Calculations on the (001) surface of α-cristobalite GeO2 [P41212] (14.4 Å film) with GGA-PBEsol yield an electron affinity of 5.96 eV.
With revPBE, we obtain for the (10-10) surface of Hf2S [P63/mmc] (11.7 Å film) a density of states within about 0.2 eV of the Fermi level of 0.727 states/eV per atom.
With GGA-PBEsol, we obtain for the (11$\bar{2}$0) surface of cobalt monoaluminide (CoAl) [P$\bar{6}$m2, #187] (5.4 Å film) a net moment of 0.33 μB/atom.
As measured, LiCl (Fm-3m) has a volume of 17.00 Å³/atom (diffraction). Calculations on rocksalt lithium chloride [Fm$\bar{3}$m, #225] with GGA-PBE yield a volume of 17.0 Å³/atom.
With GGA-PBE, we obtain for bismuth-site tin in a sheet of LaBiO$_{2}$I$_{2}$ (1 in 4) (remark: doubtful) a work function of 6.23 eV.
Calculations on Si$_{2}$CGe [P3m1, #156] with r2SCAN meta-GGA yield a lattice constant a of 3.449 Å and a lattice constant c of 5.899 Å.
With GGA-PBEsol, we obtain for the (10-10) surface of VNbC2 [R-3m] (5.3 Å film) (remark: doubtful: it includes the strain energy of another functional's geometry) a surface energy of 3.58 J/m2.
Measurements on NaBeAs (P63/mmc) find a volume of 18.85 Å³/atom (diffraction). With PET-OMAD-S (machine-learned potential), we obtain for NaBeAs [P6$_{3}$/mmc, #194] a volume of 18.6 Å³/atom.
With GGA-PBE, we obtain for a neutral oxygen vacancy (site 3 of 3) in WIr$_{3}$O$_{8}$ [Immm, #71] (24-atom cell) a mean outward shift of the defect site's first shell of neighbours of -0.081 Å and a largest shift of a host atom of 0.105 Å.
Experiment gives undoped InP (sphalerite, F-43m) a band gap of 1.35 eV (at Γ). With HSE06@PBE, we obtain for Ga substituting for In in zinc-blende InP [F-43m] (1 in 16) a computed widest gap near the Fermi level of 1.117 eV and a computed gap between filled and empty levels of 1.117 eV.
Calculations on a neutral nitrogen vacancy in wurtzite indium mononitride [P6$_{3}$mc, #186] (36-atom cell) with r2SCAN meta-GGA yield a mean outward shift of the defect site's first shell of neighbours of -0.048 Å and a largest shift of a host atom of 0.049 Å.
Calculations on a (11$\bar{2}$0)-oriented Ge$_{3}$Si surface [R3m, #160] (4.0 Å film, hydrogen-capped) with MS2 (remark: doubtful: it includes the strain energy of another functional's geometry) yield a surface energy relative to the bulk and H2 molecules of 0.199 J/m².